## Zr6SiGeO16 (C2)
MACE-MPA-0 (machine-learned potential) results
remark: without LO-TO splitting
maximum zone-center phonon frequency (no LO-TO splitting): 788 cm-1

## InLiO (P4/mmm), (001) in-plane biaxial strain of +1.5%
DFT-r2SCAN results
remark: without LO-TO splitting
maximum zone-center phonon frequency (no LO-TO splitting): 374 cm-1

## CrMoO$_{6}$ (P4/mbm)
PET-OMat-S (machine-learned potential) results
remark: without LO-TO splitting
maximum zone-center phonon frequency (no LO-TO splitting): 874 cm-1

## 4H-Ge, under +5.4% shear between [1$\bar{1}$00] and [11$\bar{2}$0]
PET-MAD-S 1.6 (machine-learned potential) results
remark: without LO-TO splitting
maximum zone-center phonon frequency (no LO-TO splitting): 290 cm-1
lab value: unstrained Ge (Fd-3m): highest zone-centre phonon 301 cm⁻¹ (Raman spectroscopy)

## AuCuSn$_{2}$ (P$\bar{6}$m2)
PET-OMat-S (machine-learned potential) results
remark: without LO-TO splitting
maximum zone-center phonon frequency (no LO-TO splitting): 220 cm-1

## cubic WO$_{3}$, uniaxially strained by -1% along [110]
PET-OMAD-S (machine-learned potential) results
remark: without LO-TO splitting
maximum zone-center phonon frequency (no LO-TO splitting): 597 cm-1

## MnRhCd2 (Fm-3m)
MACE-MPA-0 (machine-learned potential) results
remark: without LO-TO splitting
maximum zone-center phonon frequency (no LO-TO splitting): 174 cm-1

## Hf$_{3}$ZrS$_{5}$Se$_{3}$ (Cm)
PET-OMat-S+D3(BJ) (machine-learned potential) results
remark: without LO-TO splitting
maximum zone-center phonon frequency (no LO-TO splitting): 325 cm-1

## Zr2CN (P4/mmm), +0.75% uniaxial strain along [100]
DFT-PBEsol results
remark: without LO-TO splitting
maximum zone-center phonon frequency (no LO-TO splitting): 520 cm-1

## LiPtGa$_{2}$ (Fm$\bar{3}$m)
DFT-PBE results
remark: without LO-TO splitting
maximum zone-center phonon frequency (no LO-TO splitting): 340 cm-1

## zinc-blende InP, (001) in-plane biaxial strain of +1%
rev-vdW-DF2 results
remark: without LO-TO splitting
maximum zone-center phonon frequency (no LO-TO splitting): 286 cm-1
lab value: unstrained InP (zinc blende, F-43m): highest zone-centre phonon 305 cm⁻¹ (single crystal, 300 K, Raman scattering)

## 4H-ZnS (P63mc)
DFT-r2SCAN results
remark: without LO-TO splitting
maximum zone-center phonon frequency (no LO-TO splitting): 340 cm-1
lab value: ZnS (F-43m): highest zone-centre phonon 277 cm⁻¹ (Raman scattering at room temperature)

## AgTaNbMo$_{3}$ (Cmm2)
PET-OMat-S (machine-learned potential) results
remark: without LO-TO splitting
maximum zone-center phonon frequency (no LO-TO splitting): 228 cm-1

## Si$_{5}$Ge$_{3}$ (P$\bar{4}$3m)
DFT (LDA) results
remark: without LO-TO splitting
maximum zone-center phonon frequency (no LO-TO splitting): 477 cm-1

## LiZnPS$_{4}$ (I$\bar{4}$)
PET-OMat-S (machine-learned potential) results
remark: without LO-TO splitting
maximum zone-center phonon frequency (no LO-TO splitting): 525 cm-1

## AgNi$_{2}$Sn (Pmm2)
MACE-MPA-0 (machine-learned potential) results
remark: without LO-TO splitting
maximum zone-center phonon frequency (no LO-TO splitting): 204 cm-1